Simulation summary

InGaS2 [P-3m1] (+1.5% biaxial strain in the (0001) plane, other dimensions held) was studied in PBE+D3(BJ), where its calculated minimum direct band gap equals 0.772 eV. Ge4SSe2Te [#6] was studied in GLLB-SC, where its calculated minimum direct band gap equals 1.206 eV. Within HSE06@PBE, SiZr2GeO8 [Pmm2] is found to have a calculated minimum direct band gap of 3.114 eV. CuAlTi2O6 [#146] (under uniaxial strain of -3% in the [1-100] direction, other dimensions fixed) was studied in HSE06, where its calculated minimum direct band gap equals 2.171 eV. Within PBE, Al2PAs [#156] ((0001) plane strained biaxially by +2.4%) is found to have a calculated minimum direct band gap of 1.500 eV. Ba2SrZr3O9 [#99] (cell parameters taken from Ba2SrTi3O9) was studied in vdW-DF-cx, where its calculated minimum direct band gap equals 3.561 eV. Within HSE06@PBE, pyrochlore Bi2Sn2O7 [Fd-3m] is found to have a calculated minimum direct band gap of 4.127 eV. Within HSE06, InAlP2 [#115] (under uniaxial strain of +2% in the [001] direction, other dimensions fixed) is found to have a calculated minimum direct band gap of 2.391 eV. When Al0.5In0.5P (alloy, F-43m) is measured, the smallest direct gap is 2.61 eV (film, 6e+17 carriers per cm³, p-type cladding layer in laser structure, photoreflectance). AlBNP [#187] was studied in PBE+D3(BJ) (remark: doubtful: the gap is so narrow that the bands may be crossed or inverted), where its calculated minimum direct band gap equals 0.468 eV. GaAlN2 [#156] was studied in TPSS, where its calculated minimum direct band gap equals 2.691 eV. Within HSE06@PBE, CaRh2O4 [#227] is found to have a calculated minimum direct band gap of 3.013 eV. Within r²SCAN, Si3Sn [#115] ((001)-plane biaxial strain: +1.6%, cell clamped out of plane) is found to have a calculated minimum direct band gap of 0.695 eV. LaHfNO2 [#24] was studied in mBJ, where its calculated minimum direct band gap equals 3.104 eV. Experimentally, LaHfNO2 (Pnma) has a band gap of 3.35 eV. Ge7Se6Te [C2/m] was studied in PBE0, where its calculated minimum direct band gap equals 0.806 eV. Ca2NBr [#166] was studied in PBE, where its calculated minimum direct band gap equals 2.448 eV. Al4PAs3 [#25] was studied in HSE06@PBE, where its calculated minimum direct band gap equals 2.084 eV. Cd3HgTe4 [#8] ((100) plane strained biaxially by -1%) was studied in HSE06@PBE, where its calculated minimum direct band gap equals 1.023 eV. Measurements on Cd0.75Hg0.25Te (alloy, F-43m) find an optical gap of 1.03 eV (film, electrodeposited, annealed at 300 C, optical absorption). CsKPb2I6 [#123] was studied in PBE, where its calculated minimum direct band gap equals 1.198 eV. AlTaO4 [#115] (P = 4 GPa) was studied in PW91, where its calculated minimum direct band gap equals 3.087 eV. BN [F-43m] was studied in PBE, where its calculated minimum direct band gap equals 8.855 eV. Experiment gives BN (hexagonal layered, P63/mmc) a smallest direct gap of 6.36 eV (film, 300 K, photocurrent excitation spectroscopy). Within HSE06@PBE, HfZrO4 [#59] ((001) plane strained biaxially by +2.4%) is found to have a calculated minimum direct band gap of 5.884 eV. Within HSE06@PBE, monoclinic RbTaO3 [C2/m] (+3.6% uniaxial strain along [010]) is found to have a calculated minimum direct band gap of 5.341 eV. Within PBEsol, Y3AlO6 [#8] (strained +0.75% in shear between [100] and [010]) is found to have a calculated minimum direct band gap of 3.202 eV. Cs4SnPbCl12 [#123] was studied in HSEsol, where its calculated minimum direct band gap equals 2.783 eV.